DFT (r2SCAN) gives WAu3 in Fm-3m (remark: doubtful) a ρ_calc of 18.96 g/cm^3.

DFT (LDA) predicts that C substituting for Si (site 1 of 2) in Ge3Si in P3m1 (1 in 8) (remark: doubtful: it includes the strain energy of another functional's geometry) has a ΔE_sub of 2.57 eV.

PET-OMat-S (machine-learned potential) gives the (010) face of Sc2AlN3 in C2/c, no. 15 (thickness t = 4.6 Å) a surface energy σ of 2.69 J/m^2.

PBE+D3(BJ) gives Hf2Sn2S3TeSe4 in Pm, no. 6 a formation enthalpy of -0.84 eV per atom.

DFT (r2SCAN) predicts that a neutral Ga vacancy (site 2 of 2) in GaBSb2 in P3m1 (32-atom cell) has an avg. 1NN radial relaxation around the defect (+ outward, − inward) of -0.303 Å and a maximum host-atom displacement of 0.343 Å.

HSE03 predicts that HgZnSeTe in P3m1, no. 156 has a calculated minimum direct band gap of 0.433 eV.

DFT (PBE) predicts that the (010) face of AgCuS2 in P2_1/c, no. 14 (thickness t = 7.2 Å) has a density of states N(E) averaged over approximately E_F ± 0.2 eV of 0.570 states/eV per atom.

hybrid DFT (HSE06) predicts that a neutral Se vacancy (V_Se) in a sheet of hafnium diselenide (36-atom host supercell) has a calculated widest band gap in the vicinity of the Fermi level of 1.250 eV, a calculated E_LUMO − E_HOMO of 0.102 eV and a largest atomic spin magnetic moment of 0.000 μB.

DFT (LDA) predicts that Br-site Te (Te_Br) in SiPBr in Ima2, no. 46 (1 out of 10) has a cell spin magnetic moment of 1 μB and a largest atomic spin magnetic moment of 0.335 μB.

revPBE+D3(BJ) gives Ga4AlAs3Sb2 in Cm, no. 8 (remark: doubtful: it includes the strain energy of another functional's geometry) a formation enthalpy of -0.18 eV per atom.

optB88-vdW predicts that the (110) face of tin(IV) sulfide in Pa-3, no. 205 (thickness t = 4.5 Å) has a calculated minimum direct band gap of 1.626 eV. Experimentally, bulk SnS2 (P-3m1) has a smallest direct gap of 2.88 eV (optical measurement).

DFT (PBEsol) predicts that Zn-site In (In_Zn) (site 1 of 3) in CdZn3S2Se2 in P3m1, no. 156 (x_In = 16.7%) (remark: doubtful) has a cell spin magnetic moment of 0.461 μB and a largest atomic spin magnetic moment of 0.099 μB.

PET-OMat-S (machine-learned potential) predicts that the (0001) face of phenacite-type germanium(IV) nitride (thickness t = 7.7 Å) has a surface energy σ of 1.95 J/m^2.

rSCAN gives body-centered cubic elemental silver a mean atomic volume of 17.4 A^3/atom. In experiments on Ag (Fm-3m), the volume is 17.05 Å³/atom (293 K, diffraction).

DFT (r2SCAN) gives the (110) surface of zinc-blende CuCl in F-43m (7.5 Å film) a surface energy σ of 0.07 J/m^2.

DFT (PBE) predicts that the (110) face of YSc2N3 in I4/mmm, no. 139 (thickness t = 9.3 Å) has a CBM depth below vacuum of 3.14 eV.

DFT (PBE) gives the (11-20) surface of NiAl in R-3m (8.1 Å film) a density of states N(E) averaged over approximately E_F ± 0.2 eV of 0.600 states/eV per atom.

DFT (PBEsol) predicts that the (11-20) surface of PdNi2 in P-3m1 (6.5 Å film) has a mean distance to the closest neighbouring atom of 2.406 Å, a film thickness t from the outermost nuclear positions of 5.413 Å and a minimum nearest-neighbour distance of 2.336 Å.

HSE06@PBE predicts that the (001) face of cubic zirconium oxysulfide (thickness t = 11.4 Å) has a calculated minimum direct band gap of 3.209 eV.

DFT (LDA) gives the (001) face of TiGeSi in C2/c, no. 15 (thickness t = 4.3 Å) a work function φ of 4.18 eV.

DFT (r2SCAN) gives a neutral Zr-on-Nb antisite in ZrNb3B8 in P6/mmm (24-atom cell) a density of states N(E) averaged over approximately E_F ± 0.4 eV of 0.269 states/eV per atom.

PBE0+D3(BJ)-ATM predicts that O-site Cl (Cl_O) (5-fold site) in Li7BiO6 in R3, no. 146 (1 out of 12) has a calculated widest band gap in the vicinity of the Fermi level of 1.964 eV, a calculated E_LUMO − E_HOMO of 1.721 eV, a cell spin magnetic moment of 1 μB and a largest atomic spin magnetic moment of 0.179 μB.

DFT (PBE) gives w-BN in P63mc (under +1.5% of biaxial strain in the (0001) plane) a cell length a of 2.594 Å and a c of 4.217 Å. Measurements on unstrained BN (w-BN, P63mc) find a = 2.55, c = 4.213 Å (298 K, X-ray structural analysis).

PBE+D3 gives a neutral Au vacancy in LaAuAl3 in I4mm (25-atom cell, from the pure elements) (remark: doubtful: it includes the strain energy of another functional's geometry) a formation energy of 2.63 eV.